compound  symmetry  case  theory  remark  result  experiment
Li₂HfTeO₆  R3, no. 146  -  HSE  -  calculated least direct gap 5.50 eV; calculated band gap with spin-orbit coupling 5.11 eV  band gap = 3.98 eV (powder)
half-Heusler ScPdSb  F4̄3m, no. 216  -  r²SCAN  -  energy of the cheapest swap of two unlike atoms 5.82 eV  -
weberite-type La₃TaO₇  -  -  a fit to the RPA's screening (on r2SCAN's bands)  -  inverse range of the screening 1.40 Å⁻¹  -
BaGa₂As₂ (210)  P2/m, no. 10  -  r²SCAN  -  ionization energy 3.36 eV  -
K₂HfF₆ (021)  C2/c, no. 15  -  r2SCAN+rVV10  -  surface energy 0.37 J/m²  -
VO₂(B)  -  -  r2SCAN+U+rVV10  -  formation energy -2.45 eV per atom  VO2 (P21/c): formation enthalpy = -717.6 kJ/mol (298.15 K)
Mn₃Nb₆O₁₁ (011̄1)  P3̄m1, no. 164  -  r²SCAN  may be polar  surface energy 1.51 J/m²  -
ordered LaBr₀.₂₅Cl₀.₇₅  R3̄m, no. 166  -  r2SCAN+rVV10  -  density 5.96 g/cm³; cohesive energy 4.63 eV/atom; states at Fermi level 0.483 per eV per atom  -
ZrSe₂  P3̄m1, no. 164  -  HSE06+D3  -  calculated band gap 0.54 eV  band gap = 1.2 eV
Cu2ZnSiSe2S2  C2  -  r2SCAN+rVV10  -  formation energy -0.57 eV per atom  -
Ge₃F₈  P2₁/c, no. 14  As-on-Ge substitution  the study of a defect in HSE06 (with r2SCAN+rVV10's lattice and size correction)  -  defect's acceptor level by HSE06, above the valence-band top 2.62 eV; defect's deepest level by HSE06, from the nearer band edge 2.62 eV; dopant donor level below the conduction-band bottom, by HSE06 3.32 eV  -
D022 NbNi₃  -  -  derived from r2SCAN, and from the RPA on the lowest face (on RPBE's orbitals, with r2SCAN's relaxation)  -  ratio of shear modulus times atomic spacing to surface energy by the RPA 8.5  -
MgBe8Cd7Ge16P32  I-4  (110) surface  r²SCAN  -  surface energy 0.86 J/m²  -
Na₂SrAl₄Si₄O₁₆  Iba2, no. 45  -  HSE  -  calculated band gap 6.63 eV  -
K3ScSi2O7  P63/mmc  -  HSE  -  calculated band gap 5.27 eV  -
W₅N₆  P6₃/mcm, no. 193  interstitial Sc atom  r²SCAN  -  binding energy of one added Sc atom 1.32 eV; volume that one added Sc atom takes up 7.3 Å³; change of the cell's net moment with one Sc atom added 0.00 μB  -
Zr₃N₂  R3̄c, no. 167  nonmagnetic calculation  r²SCAN  -  density 6.93 g/cm³; cohesive energy 6.91 eV/atom; states at Fermi level 0.38 per eV per atom  -
Ru₂FeSn (331)  Fm3̄m, no. 225  -  r2SCAN+rVV10  -  surface energy 2.58 J/m²  -
CuAuInGaSe₄  I4̄, no. 82  -  HSE06+D3  -  calculated least direct gap 0.69 eV; calculated band gap with spin-orbit coupling 0.64 eV; density 6.68 g/cm³; energy above competing phases 42 meV/atom  -
GaSiO3  I41/a  -  r²SCAN  without LO-TO splitting  highest zone-center phonon 1169 cm⁻¹  -
Rb₂SiAs₂  Ibam, no. 72  -  a fit to the RPA's screening (on r2SCAN's bands)  -  inverse range of the screening 1.12 Å⁻¹  -
MnGeO4  I41md  -  r2SCAN+U  -  volume 9.3 Å³ per atom  -
Rb₂MoO₄  Pnma, no. 62  start: r²SCAN  G0W0 from r2SCAN  -  least direct gap by G0W0 from r2SCAN 7.46 eV; excess of the least direct gap over the band gap by G0W0 from r2SCAN 0.00 eV  -
ZrTiIr  Pnma  (012) surface  r²SCAN  -  work function 3.69 eV  -
CdSbP (100)  Pna2₁, no. 33  -  r2SCAN+rVV10  -  surface energy 0.54 J/m²  -
BaPb(BO₃)₂  R3̄, no. 148  -  r²SCAN  -  volume 13.7 Å³ per atom  -
CuCoP₂O₇  P1, no. 1  -  r2SCAN+U  -  bulk modulus 99 GPa  -
Ba₂Zr₇O₁₆  R3̄, no. 148  -  HSE  -  formation energy -3.50 eV per atom  -
BaNi₂Sb₂  C2/m, no. 12  -  r²SCAN  -  shear modulus 25 GPa; Young's modulus 66 GPa  -
CaSi₂B₂O₈  Pnma, no. 62  -  an optimally tuned hybrid (PBE-based)  -  calculated excess of the least direct gap over the band gap, by the optimally tuned hybrid 0.00 eV; tuned share of exact exchange at short range 37.0 %; spread of the Wannier function that it's tuned on 0.81 Å²  -
NaLiW₄O₁₂  Amm2, no. 38  -  r²SCAN  -  density 7.17 g/cm³; energy above competing phases 14 meV/atom; cohesive energy 6.14 eV/atom; states at Fermi level 0.15 per eV per atom  -
SrWN3  C2/c  -  r²SCAN  -  volume 19.2 Å³ per atom  -